Calculated properties

orthorhombic Y5Ge6 (Cmmm), antimony-for-germanium substitution (9-fold site), 1 of 18 replaced
functional: r2SCAN+SOC
remark: doubtful: it includes the strain energy of another functional's geometry
substitution energy: 0.1 eV

Zn2Ga4Se5S3 (Pm)
functional: DFT-LDA
remark: doubtful: it includes the strain energy of another functional's geometry
energy of formation: -0.6 eV/atom

Hf5Se7Te3 (P3m1)
functional: rev-vdW-DF2
density of states within about 0.4 eV of the Fermi level: 0.203 states/eV per atom

Sn4SbAs2 (I-42m), (101) surface, 10.5 Å film
functional: GGA-PBEsol
surface energy: 0.5 J/m2

orthorhombic CaGe2O5 (Pbam), gold-for-germanium substitution (6-fold site), 1 of 8 replaced
functional: SOGGA11-X
calculated widest gap near the Fermi level: 3.853 eV
calculated gap between filled and empty levels: 3.853 eV
net spin moment of the cell: 1 μB
largest spin moment on one atom: 0.368 μB

HfRh2Cu (P4/mmm)
functional: r²SCAN
lattice constant a: 3.999 Å
lattice constant c: 3.638 Å

YAuSi (P-6m2)
functional: HSE
calculated band gap: 0.0 eV

tetragonal RaCrS2 (P4/nmm), (001) surface, t_film = 9.1 Å
functional: HSE
ionization energy: 3.5 eV

orthorhombic La4PtSeTe2 (Imma)
functional: r2SCAN+SOC
remark: doubtful: it includes the strain energy of another functional's geometry
energy of formation: -1.8 eV/atom

monoclinic NbW3Se6Te2 (Pm), neutral interstitial lithium atom, 24-atom supercell, elemental reference states
functional: rVV10
remark: doubtful: the cells may differ in a second way, such as a distortion that only some of them made, so their differences needn't come from the stated change
defect formation energy: -1.0 eV

tetragonal AuAg2In (P4/mmm), neutral interstitial neon atom, 32-atom supercell, elemental reference states
functional: r2SCAN+D3(BJ)
remark: doubtful: it includes the strain energy of another functional's geometry
defect formation energy: 3.4 eV

monoclinic Hg2ZnS3 (C2), copper-for-mercury substitution, 1 of 8 replaced
functional: MS-B86bl
net spin moment of the cell: 0.999 μB
largest spin moment on one atom: 0.380 μB

Pd4Ni, (001) slab, ~9 Å slab cut parallel to {100} of the cubic parent structure, with Li occupying the outermost Pd sites
functional: SCAN+rVV10
density of states within about 0.2 eV of the Fermi level: 0.512 states/eV per atom
spin polarisation near the Fermi level: -33.20 %
largest spin moment on one atom: 0.931 μB

trigonal YSc2S3 (P-3m1), (11-20) surface, t_film = 5.6 Å
functional: GGA-PBEsol
surface energy: 1.1 J/m2

Al2Cu, (010) slab, ~8 Å slab cut parallel to {110} of the cubic parent structure, with Ni occupying the outermost Cu sites
functional: r²SCAN
density of states within about 0.2 eV of the Fermi level: 0.341 states/eV per atom

Zr4AuSnC2 (P-6m2), neutral Zr vacancy (site 2 of 2), 32-atom cell
functional: HISS
density of states within about 0.4 eV of the Fermi level: 0.386 states/eV per atom

SrBi2O4 (R-3m)
functional: revPBE0
calculated widest gap near the Fermi level: 3.971 eV
calculated gap between filled and empty levels: 3.971 eV

Ti2NbVO8 (Imm2), (100) surface, 9.8 Å film
functional: MS-B86bl
net moment: 0.2 μB/atom

trigonal Ta5WAl2C4 (P-3m1), neutral antisite tungsten on the tantalum sublattice (site 3 of 3), 48-atom supercell, elemental reference states
functional: r²SCAN
defect formation energy: 2.0 eV

monoclinic VNi2Te3 (P2_1/m)
functional: HSE06+D3(BJ)
density of states within about 0.4 eV of the Fermi level: 0.386 states/eV per atom

orthorhombic ZrCl2 (Fmm2)
functional: r2SCAN+D3(BJ)
volume: 21 Å³/atom
expt.: ZrCl2 (R3m): volume 21.33 Å³/atom (diffraction)

rhombohedral Ag3Ga2Al6 (R-3m)
functional: DFT-LDA
remark: doubtful
density of states within about 0.4 eV of the Fermi level: 0.331 states/eV per atom

tetragonal Cr3Ru (P4/mmm), (110) surface, t_film = 8.0 Å
functional: PBEsol+DMFT
calculated band gap: 0.0 eV
expt.: bulk Cr3Ru (Cr3Si type, Pm-3n): band gap 0 eV (a metal, no gap)

monoclinic GeSb2SeTe3 (Pm), 2D slab, 1-layer slab
functional: r2SCAN+rVV10
remark: doubtful
ionization energy: 5.5 eV